First-principles data

With hybrid DFT (HSE06), we obtain for Ga2Si2O7 (No. 15) a net magnetic moment μ of 0.00 μB/atom. Calculations on Nb6RhAu (No. 200) with DFT (r2SCAN) (remark: −3.32 eV and −2.79 eV on other faces) yield an adsorption energy of CO calculated with the r²SCAN functional of -3.298 eV. Calculations on YTa7O19 (No. 188) with hybrid DFT (HSE06) yield a theoretical smallest valence-to-conduction band separation at the same k-point of 4.87 eV, a theoretical band-gap energy (incl. SOC) of 4.66 eV, a ρ of 8.32 g/cm³ and an E_hull (compound itself excluded from the hull) of -4 meV/atom. With r2SCAN+rVV10, we obtain for NiIr3B3 (No. 148) a ρ of 14.58 g/cm³, an E_hull (compound itself excluded from the hull) of 56 meV/atom, an atomization energy per atom of 6.86 eV/atom and an electronic density of states at the Fermi level N(E_F) of 0.37 per eV per atom. Calculations on Ca2AgAl (No. 63) with DFT (LDA) yield an average volume per atom of 23.6 Å^3/atom. With RPBE, we obtain for Mn3Ir (No. 194) (compare: elements) a volume calculated with the RPBE functional of 13.76 Å^3/atom, an E_form (GGA-RPBE) of -0.174 eV/atom and a highest RPBE on-site magnetic moment of 3.15 μB. Calculations on CuCdGaS3 (No. 8) with hybrid DFT (HSE06) yield a theoretical smallest valence-to-conduction band separation at the same k-point of 1.41 eV, a ρ of 4.51 g/cm³ and an E_hull (compound itself excluded from the hull) of 29 meV/atom. Calculations on MgPdAl (101) (No. 74) with DFT (r2SCAN) yield a surface energy per unit area of 1.25 J/m². Calculations on CsNb12S16 (No. 147) (NM calculation) with DFT (r2SCAN) yield a ρ of 5.24 g/cm³, an atomization energy per atom of 5.64 eV/atom and an electronic density of states at the Fermi level N(E_F) of 0.314 per eV per atom. Calculations on Mg8Hg16CSe16S8 (No. 1) (NM calculation) with r2SCAN+rVV10 yield a ρ of 6.43 g/cm³ and an atomization energy per atom of 2.61 eV/atom. With DFT (r2SCAN), we obtain for TbCu4Au (No. 216) a ρ of 11.50 g/cm³, an E_hull (compound itself excluded from the hull) of -22 meV/atom and an electronic density of states at the Fermi level N(E_F) of 0.51 per eV per atom. With DFT (r2SCAN), we obtain for Zr4Au3 (No. 139) a ΔH_f of -0.52 eV/atom. Calculations on Ba2ZnWO6 (Fm-3m) with r2SCAN+U yield a net magnetic moment μ of 0.00 μB/atom. With DFT (r2SCAN), we obtain for SrLa8Ir4 (No. 12) a modulus of elasticity in shear of 13 GPa and an elastic modulus of 33 GPa. With r2SCAN+rVV10, we obtain for the (10-10) surface of Hf4SnC3 (P63/mmc) a surface energy per unit area of 2.36 J/m². Calculations on Rb4AuO4 (No. 87) with DFT (r2SCAN) yield an average volume per atom of 21.1 Å^3/atom. Calculations on GdCrTeO6 (No. 163) with r2SCAN+U yield a modulus of elasticity in shear of 75 GPa and an elastic modulus of 193 GPa. Calculations on AlAsO3 (0001) (No. 148) with r2SCAN+rVV10 yield an ionization potential of 6.05 eV. Calculations on MgZr3Tc2 (No. 123) with r2SCAN, for its lowest face yield an E_surf of 1.04 J/m² and a work function of 3.21 eV. Calculations on LiBeBO3 (10-1) (No. 14) with r2SCAN+rVV10 yield a semi-local DFT ionization potential (IP) of 7.00 eV and a semilocal EA of 0.05 eV. Experimentally, MgTe (F-43m) has a band gap of 3.6 eV. With G0W0 with spin-orbit coupling, we obtain for B3 MgTe a theoretical energy gap of 3.91 eV. With r2SCAN+U, we obtain for CaTi3O7 (No. 62) a modulus of elasticity in shear of 41 GPa and an elastic modulus of 94 GPa. With DFT (r2SCAN), we obtain for Ni15ZnGe4 (No. 123) (remark: the magnetic order is undecided) a net magnetic moment μ of 0.13 μB/atom. With r2SCAN+U, we obtain for YMoF6 (R-3) a largest site-resolved magnetic moment of 1.76 μB, a saturation magnetic polarisation J_s of 0.00 T and an E(lowest non-FM order) − E(FM) of -1 meV per magnetic atom. Calculations on Cs3Ca2I2Cl5 (I4/mmm) with the study of doping limits (r2SCAN, against HSE06's band edges) yield an n-type Fermi-level pinning position below the conduction band edge of 0.24 eV and a VBM-referenced Fermi energy at the hole-doping limit of 0.37 eV. Calculations on CaIn2P2 (P63/mmc) with DD-r2SCANH with spin-orbit coupling yield a difference between the lowest direct and fundamental band gaps (E_dir − E_g) in DD-r2SCANH of 0.25 eV. With DFT (r2SCAN), we obtain for Ag8Hg3MnGe4O16 (010) (No. 44) (remark: perhaps lowered by a distortion) a surface energy per unit area of 0.57 J/m². As measured, CuAu (fcc, Fm-3m) has a Young's modulus of 102.97 GPa (polycrystal). With DFT (r2SCAN), we obtain for CuAu (No. 74) a modulus of elasticity in shear of 37 GPa and an elastic modulus of 103 GPa. With r2SCAN+rVV10, we obtain for PdAsS (P213) a modulus of elasticity in shear of 43 GPa and an elastic modulus of 115 GPa. With DFT (r2SCAN), we obtain for LiNi3Si (Cmcm) a ΔH_f of -0.36 eV/atom. With DFT (r2SCAN), we obtain for BaPdGe (111) (No. 198) (remark: on the first side of (111), next to Ge and Pd) an E_ads(dissociated H2, adjacent fragments, r2SCAN) of -0.81 eV. Calculations on the neutral O vacancy in Pb2WO5 (No. 12) with r2SCAN+rVV10 yield a vacancy-induced Δμ_tot of 0.00 μB.